| formula | symmetry | case | functional | remark | result | experiment |
|---|---|---|---|---|---|---|
| AuGaTe₂ | P1 | - | vdW-DF-cx | - | formation energy 0.0 eV per atom | - |
| Zr₂NbCo₆Sn₃ | Immm | - | PBEsol | - | bulk modulus 179 GPa | - |
| MgLa2ZrO6 | R3 | - | PBEsol | - | hole mass (harmonic mean over directions) 1.202 m_e; shear modulus (Hill average) 67.63 GPa; Young's modulus (Hill average) 168.9 GPa; elastic constant C11 260.2 GPa; elastic constant C12 118.9 GPa | - |
| CdSiN₂ | I4̄2d | (001) in-plane biaxial strain of -1.2% | PBEsol | - | energy relative to the unstrained cell 2.359 meV/atom; mean in-plane stress, positive in tension -2.655 GPa | - |
| In₃Ga₅P₂As₆ | R3m | strained +2.4% in shear between [11̄00] and [0001] | GW (G0W0 from r2SCAN) | - | calculated band gap 0.8 eV | - |
| ZnPb₃O₄ | Pmm2 | in the ZnSn₃O₄ lattice | MS-PBEl | - | calculated band gap 1.2 eV | - |
| HfTaV | Imma | - | r2SCAN | - | formation energy 0.1 eV per atom | - |
| TiWN₂ | Pmm2 | - | HSE06 | - | calculated band gap 0.0 eV | - |
| CaZrPd₂ | P4/mmm | - | r2SCAN | - | resistivity from phonons at 300 K (in the basal plane) 15.07 μΩ cm; resistivity from phonons at 300 K (along c) 26.11 μΩ cm; electron-phonon coupling constant λ 0.309; electrons' mean free path at 300 K 7.810 nm | - |
| Ca₂HfZrSb₃P | Pm | - | PET-MAD-S 1.6 (machine-learned potential) | - | volume 26 Å³ per atom | - |
| La₃In₂Ga | P3̄m1 | +0.75% [112̄0] uniaxial strain | LDA | - | density of states within about 0.2 eV of the Fermi level 0.673 states/eV per atom | - |
| Sr₂Au₃Pb | R3̄m | in the Sr₂Au₃Ge lattice | HISS | without LO-TO splitting | highest zone-center phonon 173 cm⁻¹ | - |
| Li₂MnSnSe₄ | I4̄ | (001) in-plane biaxial strain of +3% | HSE06 | - | highest zone-centre vibration of the computed cell 332.0 cm⁻¹; largest spin moment on one atom 4.544 μB; energy relative to the unstrained cell 4.231 meV/atom; mean in-plane stress, positive in tension 0.844 GPa | - |
| Hf3CN | R3m | - | PBEsol | - | volume 14 Å³ per atom | - |
| Ba₂ScSnO₆ | Fm3̄m | - | LDA | without LO-TO splitting | highest zone-center phonon 734 cm⁻¹ | - |
| ScTlTe₂ | R3̄m | - | PET-OMat-S (machine-learned potential) | - | volume 32 Å³ per atom | - |
| VPbO₂ | R3̄m | ε = +2% along [112̄0], all other strain components zero | PBEsol | - | density of states within about 0.2 eV of the Fermi level 0.952 states/eV per atom; mean Fermi velocity 2.225 10⁵ m/s; spin polarisation near the Fermi level 89.82 %; largest spin moment on one atom 1.494 μB; energy relative to the unstrained cell 2.243 meV/atom; uniaxial stress, positive in tension 3.153 GPa | - |
| CsB3S5 | P1 | - | r2SCAN | - | volume 24 Å³ per atom | - |
| Zr3TiN | Pm-3m | - | LDA+SOC | - | density of states within about 0.2 eV of the Fermi level 1.015 states/eV per atom | - |
| Hf₃TiC₂N₂ | Pmm2 | in the Hf₃ZrC₂N₂ lattice | PBEsol | - | electron-phonon coupling constant λ 0.394; electrons' mean free path at 300 K 7.974 nm | - |
| elemental antimony | I4/mmm | - | mBEEF | - | density of states within about 0.2 eV of the Fermi level 0.634 states/eV per atom; mean Fermi velocity 14.88 10⁵ m/s | - |
| PdBi₂ | Cmce | - | EV93 | - | calculated band gap 0.0 eV | PdBi2 (C2/m): band gap = 0 eV (a metal, no gap) |
| La₂ScInN₄ | P4/mmm | - | PET-MAD-S 1.6 (machine-learned potential) | - | volume 16 Å³ per atom | - |
| Ba₂MgIn₃ | Cm | - | PBEsol | - | volume 32 Å³ per atom | - |